Simulation summary

Ba4PbSe4Te [I4/m], on the lattice of Sr4PbTeSe4 by DFT-HSE06 => theoretical E_gap 1.93 eV
LaAg2GeSi [I4mm], +1.2% biaxial strain in the (001) plane by TPSS => theoretical E_gap 0.00 eV
Ga3InPSb3 [P3m1] by DFT-PBEsol => theoretical E_gap 0.00 eV
PdSrTe [F-43m] by MS2 => theoretical E_gap 0.28 eV
Al3As3InSb [P3m1] by DFT (LDA) => theoretical E_gap 0.48 eV
tetragonal LaVO4 [I41/amd], +3% uniaxial strain along [001] by SCAN0 => theoretical E_gap 5.44 eV [measured: unstrained LaVO4 (monoclinic monazite, P21/c): band gap = 3.5 eV (powder)]
CoP4Ru3Y2 [C222], +2% biaxial strain in the (001) plane by DFT-HSE06 => theoretical E_gap 0.00 eV
Pb2Pt [Fm-3m] by DFT-PBEsol => theoretical E_gap 0.00 eV
wurtzite zinc monosulfide, +0.75% uniaxial strain along [1-100] by TASK => theoretical E_gap 3.90 eV [measured: unstrained ZnS (2H, P63mc): band gap = 3.91 eV (2 K, gap at Gamma)]
Al6C3S2Te [C2] by DFT-HSE06 => theoretical E_gap 0.59 eV
Nb2V [Cmmm] by DFT-HSE06 => theoretical E_gap 0.00 eV
B2 PdAl [Pm-3m], +2.4% biaxial strain in the (001) plane by DFT-HSE06 => theoretical E_gap 0.00 eV
tetragonal perovskite barium metatitanate, -2.4% biaxial strain in the (110) plane by DFT-HSE06 => theoretical E_gap 3.26 eV [measured: unstrained BaTiO3 (P4mm): band gap = 3.4 eV]
chalcopyrite ZnSnN2 [I-42d], -0.5% biaxial strain in the (001) plane by M06-SX => theoretical E_gap 1.60 eV
BaH3In3Sn3Sr2 [R3] by DFT (LDA) => theoretical E_gap 0.45 eV
lanthanum(III) phosphate [I4_1/a] by vdW-DF-cx => theoretical E_gap 4.58 eV [measured: LaPO4 (P21/c): band gap = 8.7 eV]
titanium monoaluminide [Cmcm] by HSEsol => theoretical E_gap 0.00 eV [measured: TiAl (P4/mmm): band gap = 0 eV (metallic, no gap)]
AgLiTe [Cmme] by r2SCAN-L => theoretical E_gap 2.05 eV
NbTa2V [Fm-3m] by rev-vdW-DF2 => theoretical E_gap 0.00 eV
Cu2SnTe3 [Imm2], +1% biaxial strain in the (010) plane by DFT-r2SCAN => theoretical E_gap 0.00 eV
AlPtRhTi [I-4m2], on the lattice of TiCoPtAl by SCAN => theoretical E_gap 0.00 eV
Sc4PdNi2Cu [R-3m], +1.5% shear strain between [0001] and [1-100] by HSE12s => theoretical E_gap 0.00 eV
Ta5V [Cmmm], +0.75% biaxial strain in the (010) plane by DFT-HSE06 => theoretical E_gap 0.00 eV
Cu3Hf [Pm-3m] by rSCAN => theoretical E_gap 0.00 eV